DFT results

CuMnSc2Si4 (Amm2) | PET-OMat-S (machine-learned potential) | formation energy from the elements -0.45 eV per atom
TaAl2C2 (Immm), at 1.5 gigapascals | r2SCAN+SOC | near-Fermi-level density of states (DOS, window half-width ≈ 0.2 eV) 0.344 states/eV per atom
BiLa4Mg4As3O2 (Amm2) | GGA-PBEsol | near-Fermi-level density of states (DOS, window half-width ≈ 0.4 eV) 0.461 states/eV per atom | shear modulus (VRH average) 48.73 GPa | Young's modulus (Voigt–Reuss–Hill average) 121.2 GPa | Hill-averaged Poisson ratio 0.243 | polycrystalline longitudinal sound velocity 4.766 km/s | vt (polycrystal) 2.775 km/s
CuSn3O4 (Amm2) | r2SCAN+rVV10 | V/N 16.9 Å³ per atom
chalcopyrite AgGaS2 (I-42d) | HSE | V/N 21.7 Å³ per atom [expt.: volume = 21.30 Å³/atom (diffraction)]
LuAsO4 (P21/c) | HSE | calculated Eg 4.18 eV
PdAgCo2 (P21/m) | GGA-PBEsol | magnetic moment per atom 0.93 Bohr magnetons per atom
AlIrCa2O6 (C2/m) | MACE-MPA-0 (machine-learned potential) | formation energy from the elements -2.37 eV per atom
ordered InGaS0.5Te2.5 (Cm), (100) biaxial strain, ε = +4.5% | r²SCAN | E(ε) − E(0) 22.16 meV per atom | average in-plane stress (σxx + σyy)/2 (tensile > 0) 2.234 GPa
Hf3BN2 (Immm) | PET-OMAD-S (machine-learned potential) | formation energy from the elements -1.55 eV per atom
NbRuN (P4/nmm) | GGA-PBEsol | c33 451.5 GPa | c44 141.0 GPa | Hill-averaged Poisson ratio 0.285 | polycrystalline longitudinal sound velocity 7.249 km/s | vt (polycrystal) 3.976 km/s | elastic Debye temperature θD 580.3 K
BaGeAs2O8 (C2/m) | HSE | calculated Eg 5.05 eV
GaMnInBr6 (P312) | DFT-LDA | polycrystalline longitudinal sound velocity 2.792 km/s | vt (polycrystal) 1.386 km/s | elastic Debye temperature θD 151.3 K
zinc-blende Si0.5Ge0.5, +2% strain applied along the [001] axis | PBE0 | calculated Eg^dir 3.164 eV
Ni3Co3WTa (Amm2) | GGA-PBEsol | V/N 11.5 Å³ per atom
SnPb4Se2Te3 (R-3m) | r²SCAN (remark: doubtful) | directional harmonic mean hole mass ⟨1/mh*⟩⁻¹ 0.110 m₀
VSeS (Pm) | BEEF-vdW (remark: doubtful: it includes the strain energy of another functional's geometry) | formation energy from the elements -0.78 eV per atom
AuCuRb2Cl2Br4 (I4/mmm) | r²SCAN | conduction-band effective mass 0.25 m₀
ordered Mg2Hf0.5Zr0.5FeRh4 (I4/mmm) | DFT-LDA | largest atomic spin magnetic moment 3.099 μB
Co3NiCu2 (P4mm) | PBEsol+SOC | near-Fermi-level density of states (DOS, window half-width ≈ 0.2 eV) 1.025 states/eV per atom | largest atomic spin magnetic moment 1.659 μB | max. abs. orbital moment on a single atom 0.087 μB
TiFeCoIn (F-43m) | r²SCAN | calculated Eg 0.00 eV
CrPd8 (I4/mmm), spins alternating (001) planes | HSE | magnetic moment per atom 0.00 Bohr magnetons per atom
Mn7Ru (I4/mmm), on the lattice of V7Ru | GGA-PBEsol | near-Fermi-level density of states (DOS, window half-width ≈ 0.2 eV) 2.124 states/eV per atom | spin polarization P close to the Fermi level 62.35 % | largest atomic spin magnetic moment 2.381 μB
Mo4Re (I4/m) | GGA-PBEsol | V/N 15.2 Å³ per atom
MnInAl2 (I4/mmm) | PBEsol+SOC | near-Fermi-level density of states (DOS, window half-width ≈ 0.2 eV) 0.371 states/eV per atom | largest atomic spin magnetic moment 2.102 μB | max. abs. orbital moment on a single atom 0.034 μB
VCsSe2 (C2/c), ferromagnetic | AM05 | magnetic moment per atom 0.10 Bohr magnetons per atom
AlAgSiTe2Se2 (P1) | WC (remark: doubtful: it includes the strain energy of another functional's geometry) | formation energy from the elements -0.31 eV per atom
GaSiP (R3m) | optB88-vdW | bulk modulus B 78 GPa
LiSmPd2P2 (P-3m1), +2.4% uniaxial strain along [1-100] | BEEF-vdW | near-Fermi-level density of states (DOS, window half-width ≈ 0.2 eV) 1.461 states/eV per atom | spin polarization P close to the Fermi level 66.36 % | largest atomic spin magnetic moment 5.371 μB
ordered PbS0.2Te0.8 (Imm2) | GGA-PBEsol | formation energy from the elements -0.38 eV per atom
Ir2MnLa2 (C2/m) | PET-OMat-S (machine-learned potential) | V/N 22.2 Å³ per atom
HgCaGe (P63/mmc) | GGA-PBEsol | V/N 23.6 Å³ per atom